Computed values

## KCuTe [P63/mmc], (11-20) surface, 6.6 Å film
HSE12s results
ionization potential: 4.9 eV

## Nb3Ru [Pm-3n], Ta substituting for Nb, 1 in 24
r2SCAN+SOC results
remark: doubtful: it includes the strain energy of another functional's geometry
substitution energy: -0.1 eV

## ScHf2Zr4 [R-3m], (10-11) surface, 8.2 Å film
HSE06 hybrid DFT results
density of states within about 0.2 eV of the Fermi level: 1.121 states/eV per atom

## ZnSe [C222]
r2SCAN meta-GGA results
volume: 21 Å³/atom
experimental value: ZnSe (F-43m): volume 22.55 Å³/atom (diffraction)

## K3CrH6 [Fm-3m], (110) surface, 8.9 Å film
r2SCAN meta-GGA results
magnetic moment: 0.3 μB/atom

## AuSnBi₂ (1 0 0) [Pmmn], 7.8 Å slab
mBEEF results
remark: doubtful
density of states within about 0.2 eV of the Fermi level: 0.567 states/eV per atom

## Rb₂MnF₅ [P4/mmm], substitutional nickel impurity at the manganese site (Ni_Mn), substitution level 1/4
r2SCAN+rVV10 results
remark: doubtful: the cell isn't fully relaxed
net spin moment of the cell: 2.333 μB
largest spin moment on one atom: 3.368 μB

## CdHg₄STe₄ (1 0 0) [Imm2], 9.0 Å slab
r2SCAN meta-GGA results
electron affinity: 4.2 eV